Calculated properties

- La2CoPtGa4Al8 (I4/mmm): AM05 (remark: doubtful: it includes the strain energy of another functional's geometry) formation energy -0.61 eV per atom
- orthorhombic Al6Mn (Cmcm): optB86b-vdW density of states within about 0.4 eV of the Fermi level 0.337 states/eV per atom
- cubic TlY3 (Pm-3m), +1.5% (111) biaxial strain: DFT (LDA) lowest optical phonon at the zone centre (negative if imaginary) 83.94 cm⁻¹
- TiMnFePt (Pmmm), -2.4% uniaxial strain along [001]: AM05 density of states within about 0.2 eV of the Fermi level 0.945 states/eV per atom, mean Fermi velocity 2.540 10⁵ m/s, spin polarisation near the Fermi level -28.58 %, largest spin moment on one atom 2.784 μB
- cubic Ag (Fm-3m), -1.5% (111) biaxial strain: DFT-r2SCAN density of states within about 0.2 eV of the Fermi level 0.254 states/eV per atom, mean Fermi velocity 14.83 10⁵ m/s
- trigonal Cd6Se5Te3Zn2 (P3m1): TPSSh calculated band gap 0.82 eV
- triclinic C16H10ZnN4O2 (P-1), at p = 4 GPa: HSE06+D3 volume 8.5 Å³ per atom
- K2MnS2 (Ibam), +0.75% uniaxial strain along [100]: LAK largest spin moment on one atom 4.367 μB [expt.: unstrained K2MnS2 (orthorhombic K2MnS2 type, Ibam): ordered moment = 2.279 μB (single crystal, for Mn, 4 K, single-crystal neutron diffraction)]
- beta-NaFeO2-type MgN2Si: DFT-r2SCAN onset of strong absorption (10 per μm) 6.016 eV, reflectance at 589 nm 11.74 %, refractive index at 589 nm 2.043, extinction coefficient at 589 nm 0.000, refractive index at 193 nm 2.905, extinction coefficient at 193 nm 0.593
- Mn16GaGe (C2/m): DFT-PBEsol elastic Debye temperature 535.1 K
- rhombohedral OV (R-3m), C2/m before relaxation: N12 calculated band gap 0.00 eV
- monoclinic MnSe4Ti (C2/m): r2SCAN+rVV10 volume 21.6 Å³ per atom